Calculated properties

orthorhombic Y$_{2}$Ag$_{2}$Te (space group Amm2) by DFT-PBEsol → electronic DOS in a window of about ±0.4 eV centered on the Fermi energy 0.866 states/eV per atom
Ta2Ti3Ir (space group R-3m) by DFT-r2SCAN → electronic DOS in a window of about ±0.4 eV centered on the Fermi energy 0.749 states/eV per atom
orthorhombic TiTe (space group Pnma) by DFT-HSE06 → electronic DOS in a window of about ±0.4 eV centered on the Fermi energy 0.362 states/eV per atom
monoclinic Ba$_{3}$Hf$_{2}$TiP$_{6}$ (space group C2/m) by DFT-HSE06 → electronic DOS in a window of about ±0.4 eV centered on the Fermi energy 0.121 states/eV per atom, largest normal-mode wavenumber at the simulation cell's Brillouin-zone center 324.0 cm^-1, ΔH$_{mix}$ relative to BaTiP$_{2}$ (R$\bar{3}$m) and BaHfP$_{2}$ (R$\bar{3}$m) 9.493 meV/atom
Pd (space group Fm-3m) by DFT-PBEsol → electronic DOS in a window of about ±0.4 eV centered on the Fermi energy 1.771 states/eV per atom, orientationally averaged unscreened plasma frequency 7.474 eV, orientationally averaged ρλ figure of merit 4.066 10⁻¹⁶ Ω m²; vs measured: plasma energy = 5.46 eV (Drude fit by eye to infrared optical constants)
trigonal Zr$_{4}$S$_{3}$Se$_{2}$Te$_{3}$ (space group P3m1) by SCAN → electronic DOS in a window of about ±0.4 eV centered on the Fermi energy 0.403 states/eV per atom
hexagonal Hf$_{2}$Zr$_{3}$TiN$_{6}$ (space group P$\bar{6}$2m) by DFT-r2SCAN → electronic DOS in a window of about ±0.4 eV centered on the Fermi energy 0.295 states/eV per atom
tetragonal Ca$_{4}$Cd$_{4}$SiGe$_{3}$ (space group I4mm) by DFT-r2SCAN (remark: doubtful) → electronic DOS in a window of about ±0.4 eV centered on the Fermi energy 0.180 states/eV per atom
monoclinic Mn$_{8}$C$_{3}$N (space group C2/m) by r2SCAN+rVV10 → electronic DOS in a window of about ±0.4 eV centered on the Fermi energy 0.420 states/eV per atom, spin polarization ratio near the Fermi energy -15.57 %, largest on-site spin moment 2.672 μ_B, ΔH$_{mix}$ relative to Mn$_{2}$N (Pnnm) and Mn$_{2}$C (Pnnm) -8.086 meV/atom
MnCuPtAu (space group Pmmm) by DFT-PBEsol → electronic DOS in a window of about ±0.4 eV centered on the Fermi energy 0.289 states/eV per atom, G$_{Hill}$ 68.44 GPa, E$_{VRH}$ 182.7 GPa, largest normal-mode wavenumber at the simulation cell's Brillouin-zone center 243.2 cm^-1, largest on-site spin moment 3.927 μ_B, ν (Hill average) 0.335
trigonal Nb$_{2}$VAu$_{9}$ (space group P$\bar{3}$m1) by r2SCAN+D3(BJ)-ATM → electronic DOS in a window of about ±0.4 eV centered on the Fermi energy 0.802 states/eV per atom, spin polarization ratio near the Fermi energy 20.05 %, largest on-site spin moment 2.877 μ_B
orthorhombic Ti$_{3}$C$_{2}$N (space group Immm) by vdW-DF-cx → electronic DOS in a window of about ±0.4 eV centered on the Fermi energy 0.273 states/eV per atom
tetragonal W$_{2}$C (space group I4/mcm) by DFT-HSE06 → electronic DOS in a window of about ±0.4 eV centered on the Fermi energy 0.372 states/eV per atom, largest normal-mode wavenumber at the simulation cell's Brillouin-zone center 700.9 cm^-1
Cr3PtN (space group Pm-3m) by DFT-HSE06 (remark: not the ground state; doubtful) → electronic DOS in a window of about ±0.4 eV centered on the Fermi energy 0.593 states/eV per atom
orthorhombic Hf$_{3}$Sc$_{5}$In (space group Imm2) by DFT (LDA) → electronic DOS in a window of about ±0.4 eV centered on the Fermi energy 1.456 states/eV per atom
Sc9Hf2Zr (space group Immm), -2.25% uniaxial strain along [010], other dimensions held by DFT-r2SCAN → electronic DOS in a window of about ±0.4 eV centered on the Fermi energy 1.460 states/eV per atom, energy relative to the unstrained structure 2.632 meV/atom, applied uniaxial stress (σ > 0 for tension) -1.833 GPa